Calculated properties

At the r2SCAN+D3(BJ)-ATM level, LiMgBO3 (P-1) shows a mean high-frequency relative permittivity of 2.602 and a n∞ (orientational average) of 1.613. According to r2SCAN+SOC, Hf₂AlSiGe (Cm) has a DOS near EF (about ±0.4 eV) of 0.362 states/eV per atom and a formation energy referenced to the Immm phases of Hf₂AlSi₂ and Hf₂AlGe₂ of 5.330 meV per atom. At the HSE06 level, Sc₂ZnAl₃ (R3̄m) (under biaxial strain of +1.5% in the (0001) plane) shows a calculated band gap of 0.00 eV. According to PBEsol, MnCo₅Sb (P4/mmm) has a polycrystalline shear modulus in the Voigt-Reuss-Hill approximation of 102.9 GPa, an E_Hill of 261.9 GPa, a C11 of 292.9 GPa, a C12 of 126.2 GPa, a C13 of 149.4 GPa and a C33 of 291.3 GPa. According to PBEsol, Rb2NaIrO6 (Fm-3m) has a polycrystalline shear modulus in the Voigt-Reuss-Hill approximation of 26.40 GPa, an E_Hill of 66.37 GPa, a C11 of 82.54 GPa, a C12 of 27.05 GPa and a C44 of 25.53 GPa. According to PBEsol, TaPt₂Cu (I4/mmm) has a Debye temperature from elastic constants of 320.7 K. At the PET-OMAD-S (machine-learned potential) level, ZrPtZnIn (Imm2) shows a volume per atom of 17.5 Å³ per atom. At the PBEsol level, ScB₃N₄ (P4̄3m) (remark: without LO-TO splitting) shows a highest optical phonon frequency at Γ of 1004 1/cm. According to r2SCAN+D3(BJ), PtSnTe₃S (P3m1) (-1% uniaxial strain parallel to [112̄0]) has an a of 4.006 Å, a lattice parameter c of 11.40 Å, a mass density of 7.690 g cm⁻³, an avg. NN distance rNN of 2.721 Å, a smallest first-neighbour distance of sulfur of 2.694 Å and a longest S–X distance (X = first-shell neighbor) of 2.708 Å. According to r2SCAN, ReAlSn (I4mm) (remark: doubtful) has a mh* (harmonic average over directions) of 0.619 m_e. According to B3PW91, cadmoselite (cadmium selenide) (under biaxial strain of +0.8% in the (112̄0) plane) has a calculated lowest direct bandgap of 1.592 eV. In the lab, unstrained CdSe (P63mc) shows a band gap of 1.7 eV (bulk). At the BEEF-vdW level, A-type yttrium oxide (P3̄m1) shows a volume per atom of 13.9 Å³ per atom. In the lab, Y2O3 (Ia-3) shows a volume of 14.87 Å³/atom (diffraction). At the HSE06 level, TiWNi₂Zn₂ (P3̄m1) shows a volume per atom of 13.1 Å³ per atom. At the PET-MAD-S 1.6 (machine-learned potential) level, Li₃Ag₂HgAt₆ (P31m) shows a bulk modulus K of 18 GPa. At the HSE06 level, PdPtSi2 (Pmc21) shows a DOS near EF (about ±0.2 eV) of 0.196 states/eV per atom. According to LDA, Hf₂SnSe₆ (R3̄) has a ΔHf of -0.94 eV/atom. According to vdW-DF-cx, Cu₂ZnBr₄ (I4̄2m) has a mh* (harmonic average over directions) of 0.999 m_e, a polycrystalline shear modulus in the Voigt-Reuss-Hill approximation of 8.51 GPa, an E_Hill of 22.97 GPa, a C11 of 33.05 GPa and a C12 of 21.17 GPa. According to WC, InAl₃Sb₂As₂ (R3m) (remark: doubtful: the gap is so narrow that the bands may be inverted) has a me* of 0.04 m_e. At the AM05 level, MgZnGe₂P₄ (I4̄) (remark: doubtful: it includes the strain energy of another functional's geometry) shows a ΔHf of -0.23 eV/atom. According to r2SCAN+D3(BJ), Ag₂NaIrH₆ (Fm3̄m) has a mean high-frequency relative permittivity of 5.218, a n∞ (orientational average) of 2.284 and a birefringence n∥ − n⊥ relative to the optic axis of 0.000. According to PET-MAD-S 1.6 (machine-learned potential), InGaAl₄As₆ (P3m1) has a volume per atom of 23.8 Å³ per atom. At the PBEsol level, Ta2O5 (C2/m) shows a Debye temperature from elastic constants of 260.9 K. According to PBEsol, Mg3Y3AgSi2 (P-62m) has a volume per atom of 21.3 Å³ per atom. At the MACE-MPA-0 (machine-learned potential) level, aluminum arsenate (Fd3̄m) shows a volume per atom of 11.0 Å³ per atom. Experiment gives AlAsO4 (P3121) a volume of 13.63 Å³/atom (293 K, diffraction).